DFT results

According to DFT (PBEsol), orthorhombic WTiO5 (space group No. 31) (under 6 GPa pressure) has a lattice constant a of 3.763 Å, a lattice constant b of 3.800 Å, a lattice constant c of 12.39 Å, a density of 5.842 g/cm³ and a mean distance to the nearest neighbour of 1.809 Å. In the lab, NiCu2Zn (P4/mmm) at ambient pressure shows a = 3.635, c = 3.635 Å (diffraction). At the DFT (PBEsol) level, NiCu2Zn (space group P4/mmm) (at 3 GPa) shows a lattice constant a of 3.522 Å, a lattice constant c of 3.625 Å, a density of 9.274 g/cm³, a mean distance to the nearest neighbour of 2.491 Å, a shortest distance from Zn to its first shell of neighbours of 2.491 Å and a longest distance from Zn to its first shell of neighbours of 2.527 Å.